{"formula": "LiFeMn₂O₆", "sg": "R3, rhombohedral", "xc": "SevenNet-l3i5 (machine-learned potential)", "lowest ω_opt(Γ) (< 0 if imaginary) [cm^-1]": 207.5}
{"formula": "CdSnMgO₃", "sg": "P4mm, tetragonal", "case": "P = 6 GPa", "xc": "CHGNet 0.3.0+D3(BJ) (machine-learned potential)", "atomic volume [Å3/atom]": 12.5}
{"formula": "W₄Pt₃", "sg": "Fmm2, orthorhombic", "case": "keeping the W₄Ag₃ lattice", "xc": "PBE", "mean distance to the closest neighbouring atom [Å]": 2.735, "average Pt-site bond length (14 nearest neighbors) [Å]": 3.007}
{"formula": "TlScF₄", "sg": "P4/mmm, tetragonal", "case": "ε = +3% along [001], all other strain components zero", "xc": "PBE0", "calculated band gap [eV]": 6.67}
{"formula": "BiPd", "sg": "P6₃/mmc, hexagonal", "case": "uniaxial strain ε = +1.6% along [11̄00]", "xc": "PW91", "atomic volume [Å3/atom]": 23.7, "experimental value": "unstrained BiPd (P63/mmc): volume 22.04 Å³/atom (diffraction)"}
{"formula": "InGa3Sb4", "sg": "R3m", "case": "at 4 GPa", "xc": "PET-OMat-S (machine-learned potential)", "lowest ω_opt(Γ) (< 0 if imaginary) [cm^-1]": 24.68}
{"formula": "YLuAl₂O₆", "sg": "P2₁/c, monoclinic", "xc": "SevenNet-l3i5 (machine-learned potential)", "compression modulus [GPa]": 133}
{"formula": "Pt₃NiAl₄", "sg": "R3, rhombohedral", "xc": "TPSS", "electronic DOS in a window of about ±0.2 eV centered on the Fermi energy [states/eV per atom]": 0.198}
{"formula": "TiVMoSi₆", "sg": "P2, monoclinic", "xc": "PET-MAD-S 1.6 (machine-learned potential)", "G_Hill [GPa]": 148.3, "VRH Young's modulus [GPa]": 344.5}
{"formula": "InN", "sg": "P63/mmc", "xc": "PBE0", "calculated minimum direct energy gap [eV]": 0.579, "experimental value": "InN (wurtzite, P63mc): band gap 0.69 eV (298 K)"}
{"formula": "Lu2Ru3Fe3Si4", "sg": "P2/m", "xc": "r2SCAN+rVV10", "calculated band gap [eV]": 0.00}
{"formula": "Ta3Ge4Si2", "sg": "C222", "case": "+2% uniaxial strain along [001], other dimensions held", "xc": "PBEsol", "remark": "doubtful", "strain-induced change in total energy [meV/atom]": 7.963}
{"formula": "Zn₃S₂Se", "sg": "P3m1, trigonal", "case": "-2.4% (112̄0) biaxial strain", "xc": "LDA", "directional harmonic mean hole mass ⟨1/mh*⟩⁻¹ [m0]": 0.301}
{"formula": "Mg₃Sn", "sg": "Pm3̄m, cubic", "xc": "r²SCAN", "elastic tensor component C44 [GPa]": 26.99, "VRH Poisson's ratio": 0.251, "isotropic aggregate VP [km s⁻¹]": 4.924, "polycrystalline transverse sound velocity [km s⁻¹]": 2.841, "θD^el [K]": 335.2}
{"formula": "ordered CuGa₀.₅Al₀.₅O₂", "sg": "C2/m, monoclinic", "xc": "LDA", "electron effective mass [m0]": 0.53}
{"formula": "NbRe3S4Te4", "sg": "R3m", "xc": "PET-MAD-S 1.6 (machine-learned potential)", "G_Hill [GPa]": 25.77, "VRH Young's modulus [GPa]": 68.08, "elastic tensor component C11 [GPa]": 116.0, "elastic tensor component C12 [GPa]": 55.44, "elastic tensor component C13 [GPa]": 36.50, "elastic tensor component C33 [GPa]": 90.30}